Comparing methods with experiment: volume

RbAu3Se2 (P-3m1). Calculations give 28.88 Å³/atom with SCAN, 29.83 Å³/atom with r2SCANh, 29.68 Å³/atom with r2SCAN meta-GGA, 27.94 Å³/atom with PET-OMAD-S (machine-learned potential) and 29.22 Å³/atom with HSEsol. Experiment gives 28.17 Å³/atom (diffraction).

Ba8V7O22 (R-3m). Calculations give 14.96 Å³/atom with r2SCAN meta-GGA. In the lab it is 14.90 Å³/atom (diffraction).

Cs3Nb2Se11 (P21/c). Calculations give 32.74 Å³/atom with r2SCAN+rVV10. Measurements give 33.03 Å³/atom (296 K, diffraction).

(C6H16O3N2)Cl2·H2O (P1). Calculations give 8.8 Å³/atom with r2SCAN+rVV10. Measurements give 9.15 Å³/atom (100 K, diffraction).

C8H4CuN4NiS4 (P42/mmc). Calculations give 16.96 Å³/atom with r2SCAN+rVV10. Experiment gives 17.05 Å³/atom (298 K, diffraction).

orthorhombic IrF6. Calculations give 13.22 Å³/atom with r2SCAN+rVV10. Experiment gives 14.22 Å³/atom (diffraction).

Rb3AuGe4 (Pmmn). Calculations give 34.56 Å³/atom with GGA-PBE, 33.9 Å³/atom with HSE06 hybrid DFT, 33.22 Å³/atom with r2SCAN meta-GGA, 32.22 Å³/atom with GGA-PBEsol and 30.55 Å³/atom with DFT-LDA. Measurements give 32.68 Å³/atom (diffraction).

L10 CoPt. Calculations give 12.99 Å³/atom with mBEEF, 12.92 Å³/atom with GGA-PBEsol, 13.49 Å³/atom with GGA-PBE, 13.03 Å³/atom with WC and 13.02 Å³/atom with OFR2. Experiment gives 13.34 Å³/atom (diffraction).

C6H15AgF6N3P (P-1). Calculations give 8.49 Å³/atom with r2SCAN+rVV10. In the lab it is 9.04 Å³/atom (150 K, diffraction).

Ca3Si2O6(OH)2·2H2O (Cc). Calculations give 10.02 Å³/atom with r2SCAN+rVV10 and 10.15 Å³/atom with r2SCAN meta-GGA. Experiment gives 10.23 Å³/atom (diffraction).

DyNi10Si2 (P4/nmm). Calculations give 11.66 Å³/atom with r2SCAN meta-GGA and 11.94 Å³/atom with GGA-PBE. Measurements give 12.00 Å³/atom (diffraction).

beta-K2SO4-type Cs2SeO4. Calculations give 21.84 Å³/atom with r2SCAN meta-GGA and 21.06 Å³/atom with r2SCAN+rVV10. In the lab it is 21.71 Å³/atom (diffraction) and 21.58 Å³/atom (diffraction).

Li2BaP2O7 (C2/c). Calculations give 12.42 Å³/atom with r2SCAN meta-GGA. In the lab it is 12.82 Å³/atom (293 K, diffraction) and 12.45 Å³/atom (diffraction).

NaLa6OsI12 (R-3). Calculations give 41.33 Å³/atom with r2SCAN+rVV10 and 43.79 Å³/atom with HSE06 hybrid DFT. Experiment gives 42.10 Å³/atom (diffraction) and 42.39 Å³/atom (diffraction).

Er2CuGe4O12 (P-1). Calculations give 12.99 Å³/atom with r2SCAN meta-GGA, 12.99 Å³/atom with r2SCAN+U and 13.53 Å³/atom with GGA-PBE. Measurements give 13.07 Å³/atom (diffraction).

wadeite-type Rb2TiSi3O9. Calculations give 13.75 Å³/atom with r2SCAN meta-GGA and 13.85 Å³/atom with HSE06 hybrid DFT. Measurements give 13.65 Å³/atom (diffraction).